Calculated properties

LAK run on HMgN(1 1 0) [Ama2], 5.3 Å thick film finished: calculated lowest direct bandgap = 2.318 eV
HSE03 run on Ag3PTe4(1 0 0) [Pmn2_1], 8.6 Å thick film finished: calculated lowest direct bandgap = 1.739 eV
HSEsol run on Sc2S3 [Fddd], (100) surface, 3.7 Å film finished: calculated lowest direct bandgap = 2.872 eV; vs measured: bulk Sc2S3 (Fddd): band gap = 2.8 eV
HSE run on AlIn4P5(1 0 0) [I-4m2], 6.1 Å thick film finished: calculated lowest direct bandgap = 1.504 eV; vs measured: Al0.2In0.8P (P63mc): band gap = 1.8 eV (nanostructure, 300 K, broad cathodoluminescence peak assigned to the shell)
HSE06+D3 run on Cl3INV [P-1], nanosheet, 2-layer finished: calculated lowest direct bandgap = 2.475 eV
HSE run on Al2InN3(0 1 0) [Imm2], 14.6 Å thick film finished: calculated lowest direct bandgap = 2.779 eV
HISS+SOC run on As2BaMg2 [I4/mmm] finished: calculated lowest direct bandgap = 1.869 eV
HSEsol run on MgO6Sc2Sn [P-3m1] finished: calculated lowest direct bandgap = 1.858 eV, hole conductivity effective mass (directional harmonic mean) = 1.856 m0
LDA run on HfSe6Sn2 [P-31m], nanosheet, 2-layer finished: calculated lowest direct bandgap = 0.428 eV
HSE run on GeS [P3m1], sheet, 3 layers finished: calculated lowest direct bandgap = 1.612 eV; vs measured: bulk GeS (Pnma): smallest direct gap = 1.59 eV (single crystal, 295 K, photoreflectance)
HSE run on CaP4Sr2(0 1 0) [Fdd2], 12.8 Å thick film finished: calculated lowest direct bandgap = 1.675 eV
rev-vdW-DF2 run on S5Sc4Se(0 1 0) [C2/m], 5.5 Å thick film finished: calculated lowest direct bandgap = 0.515 eV